DFT results

compound; symmetry; case; method; remark; result; measured
ordered GaP₀.₂₅As₀.₂₅Sb₀.₅; P1, #1; Cm chemical order, 54% hetero-pairs; DFT (LDA); -; average volume per atom 24.1 Å3/atom; -
HfZrWC; P6̄m2, #187; uniaxial [0001] strain of -3%, laterally clamped; TPSS; -; electronic DOS in a window of about ±0.2 eV centered on the Fermi energy 0.855 states/eV per atom; -
NaCuSe; P4/nmm, #129; -1.2% strain applied along the [110] axis; RPBE; -; "E_strained − E_unstrained 0.327 meV atom⁻¹; stress along the uniaxial loading direction (positive for tension) -0.476 GPa"; -
Si; Ia-3; +2% biaxial strain in the (001) plane, other dimensions held; DFT (LDA); -; lowest zone-center optical phonon frequency (negative if imaginary) 154.6 1/cm; -
ordered GaP₀.₈As₀.₂; R3m, #160; P = 2 GPa; DFT-PBEsol; -; "lattice parameter a 3.850 Å; lattice parameter c 47.14 Å; crystal density 4.507 g/cc; mean nearest-neighbour (NN) spacing 2.346 Å; shortest center-to-vertex distance in the As coordination polyhedron 2.387 Å; longest center-to-vertex distance in the As coordination polyhedron 2.424 Å"; -
Sc₂ZnPb; P4/mmm, #123; -; PET-OMat-S (machine-learned potential); without LO-TO splitting; top zone-centre optical mode 214 1/cm; -
Al₃V₂As₃; R32, #155; spin polarisation off; DFT-PBEsol; -; average volume per atom 15.2 Å3/atom; -
MgY₂Ge₂; P4/mbm, #127; -; DFT-PBE; -; "lattice parameter a 7.280 Å; lattice parameter c 4.246 Å; crystal density 5.126 g/cc; mean nearest-neighbour (NN) spacing 2.777 Å"; -
SnSSe; -; sheet; rSCAN; doubtful: it includes the strain energy of another functional's geometry; E_form -0.44 eV per atom; -
cobalt metal; Fm3̄m, #225; -; DFT-PBEsol; -; Debye temperature from elastic constants 533.5 K; Debye temperature 410 K (cubic)
Ag3Cu3Sn2; Pm; +2% biaxial strain in the (100) plane; DFT-PBE; -; average volume per atom 17.3 Å3/atom; -
TiSnTe₄; P2/m, #10; P = 4 GPa; r2SCAN+rVV10; -; theoretical band-gap energy 0.00 eV; -
Nb₄CN₃; P3̄m1, #164; +1% strain applied along the [0001] axis; DFT-PBEsol; -; ⟨ε_⊥⟩ -0.370 %; -
cesium hexachlorostannate(IV); Fm3̄m, #225; P = 1 GPa; hybrid DFT (HSE06); -; theoretical band-gap energy 3.87 eV; Cs2SnCl6 (vacancy-ordered double perovskite, Fm-3m) at ambient pressure: band gap 3.9 eV
CuSe; P42/mmc; -; DFT (r2SCAN); -; "electronic DOS in a window of about ±0.2 eV centered on the Fermi energy 0.344 states/eV per atom; Fermi-surface average of v_F 7.478 10⁵ m/s"; -
SnSi₅C₆; P3m1, #156; P = 3 GPa; GFN1-xTB (tight binding); without LO-TO splitting; top zone-centre optical mode 899 1/cm; -
ordered W₀.₅Mo₀.₅Se₂; -; 2D sheet; HSE06@PBE; -; theoretical smallest direct gap 1.997 eV; -
pyrochlore Y₂Mn₂O₇; -; uniaxial [001] strain of -2.25%, laterally clamped; DFT-PBEsol; doubtful; hole conductivity effective mass (directional harmonic mean) 1.926 m0; -
Ti3Cu2Al2; I4mm; -4.5% biaxial strain in the (001) plane; DFT-PBEsol; -; average volume per atom 14.0 Å3/atom; -
β-InSe; P63/mmc; at 0.5 GPa; hybrid DFT (HSE06); -; theoretical smallest direct gap 1.046 eV; InSe (P63/mmc) at ambient pressure: band gap 1.28 eV
GaBNP; P3m1, #156; -; DFT-PBEsol; -; lowest zone-center optical phonon frequency (negative if imaginary) 156.1 1/cm; -
tantalum metal; Im3̄m, #229; +1% (001) biaxial strain; PET-OMAD-S (machine-learned potential); -; "E_strained − E_unstrained 1.211 meV atom⁻¹; average of the two in-plane principal stresses (tension taken as positive) 1.110 GPa"; -
CaPd2As2; I4/mmm; +2% biaxial strain in the (001) plane; SevenNet-l3i5 (machine-learned potential); without LO-TO splitting; top zone-centre optical mode 237 1/cm; -
ordered In₀.₂₅Ga₀.₂₅Al₀.₅N; I4̄, #82; -; DFT (LDA); -; "lowest zone-center optical phonon frequency (negative if imaginary) 179.1 1/cm; ε_∞ (isotropic average) 5.510; isotropically averaged refractive index n(λ → ∞) 2.347; birefringence Δn (n_e − n_o) -0.018"; -
Ba₃Sc₂O₆; I4/mmm, #139; -; DFT-PBEsol; without LO-TO splitting; top zone-centre optical mode 630 1/cm; -
cubic lead titanium oxide; -; -; RPBE; -; hole conductivity effective mass (directional harmonic mean) 0.441 m0; -
ordered EuS₀.₅Te₀.₅; P4/mmm, #123; -; WC; -; total magnetic moment per atom 3.49 μ_B/atom; -
TiTaCu₂; Pmmm, #47; -; DFT-PBEsol; -; lowest zone-center optical phonon frequency (negative if imaginary) 106.2 1/cm; -
ordered SrTi₀.₅Hf₀.₅O₃; Fm3̄m, #225; -; SevenNet-l3i5 (machine-learned potential); -; average volume per atom 13.2 Å3/atom; -
GeSi3O8; Immm; +1.5% biaxial strain in the (010) plane; rigid-ion Morse (force field); -; average volume per atom 8.8 Å3/atom; -
Hf₃Nb₄; Fmm2, #42; uniaxial [010] strain of -1.5%, laterally clamped; DFT-PBE; -; "mean nearest-neighbour (NN) spacing 2.838 Å; shortest center-to-vertex distance in the Nb coordination polyhedron 2.750 Å; longest center-to-vertex distance in the Nb coordination polyhedron 3.444 Å"; -
PtRu₂GaAl₂; Cmmm, #65; -; PET-OMat-S (machine-learned potential); -; bulk modulus K 193 GPa; -